| Compound | Symmetry | Case | Method | Remark | Result | expt. |
|---|---|---|---|---|---|---|
| mercury chloride HgCl | I4/mmm, #139 | - | rev-vdW-DF2 | - | a 4.486 angstrom; lattice parameter c 11.02 angstrom; density 7.066 g/cc; avg. NN distance rNN 2.462 angstrom | a = 4.478, c = 10.91 Å (calomel, 299 K, X-ray diffraction), density = 7.15 g/cm³ (calomel, tetragonal) |
| Zr₄O₇Te | Pmm2, #25 | uniaxial [010] strain of -2.4% | r²SCAN+rVV10 | - | theoretical band gap 0.24 eV | - |
| calcium ruthenium niobium oxide Ca₂RuNbO₆ | I4/m, #87 | - | DFT-LDA | - | total magnetic moment per atom 0.10 Bohr magnetons per atom | - |
| ordered Sn₀.₅Ge₀.₅S₀.₂₅Te₀.₇₅ | Cm, #8 | +1% (010) biaxial strain | PBEsol0 | - | theoretical smallest direct gap 1.406 eV | - |
| ordered Hf₁.₅Zr₁.₅AlN | Amm2, #38 | (100) plane strained biaxially by +3.6%, remaining dimensions unchanged | GGA-PBEsol | - | avg. NN distance rNN 2.404 angstrom; minimum first-shell distance around N 2.252 angstrom; distance from N to its farthest first-shell neighbor 2.312 angstrom | - |
| Ge₂SbAlS₅ | P3m1, #156 | - | DFT-LDA | - | heat of formation -0.56 eV per atom | - |
| tungsten titanium vanadium oxide W₂TiVO₈ | Immm, #71 | - | GGA-PBE | not the ground state | heat of formation -2.31 eV per atom | - |
| intermetallic RhNi | R3̄m, #166 | at the lattice parameters of CoNi | GGA-PBEsol | - | DOS within ~0.2 eV of EF 1.533 states/eV per atom; mean carrier speed at the Fermi energy 3.514 10⁵ m/s; largest atomic spin magnetic moment 0.000 μ_B | - |
| GeSSe | - | freestanding sheet, at the lattice parameters of HfSSe | r²SCAN | - | theoretical band gap 0.73 eV | - |
| ordered SnZr₀.₅Ti₀.₅O₃ | P4mm, #99 | - | DFT-LDA | doubtful | me* 0.87 mₑ | - |
| TaTi3Zn2Si2 | Cmme | - | optB88-vdW | - | DOS within ~0.4 eV of EF 0.630 states/eV per atom | - |
| ordered Mg₀.₅Cd₀.₅GeO₃ | R3, #146 | - | GGA-PBE | - | me* 0.25 mₑ | - |
| chalcopyrite SnBeAs₂ | I4̄2d, #122 | uniaxial [110] strain of +1% | GGA-PBEsol | without LO-TO splitting | highest optical phonon frequency at Γ 527 cm⁻¹ | - |
| ordered GaSb₀.₂₅As₀.₇₅ | P4̄3m, #215 | - | GGA-PBE | - | K0 55 GPa | - |
| palladium selenide PdSe | Fm3̄m, #225 | - | GGA-PBE | - | V/N 18.5 A^3/atom | PdSe (P42/mbc): volume = 19.50 Å³/atom (153 K, diffraction) |
| cobalt palladium silicide CoPd₃Si₈ | Pmmm, #47 | - | r²SCAN+rVV10 | doubtful: it includes the strain energy of another functional's geometry | heat of formation -0.24 eV per atom | - |